Computed values

- orthorhombic Bi2Te3 (space group Fddd, No. 70): r²SCAN+rVV10 shear modulus μ 17 GPa, Young's modulus of elasticity 41 GPa [experimental value: Bi2Te3 (R-3m): shear modulus 18 GPa (polycrystal, 300 K, resonant ultrasound), Young's modulus 32.4 GPa (single crystal, bulk, nanoindentation)]
- triclinic Zn2Ga2S5 (space group P1, No. 1): HSEsol magnetization M 0.00 μ_B/atom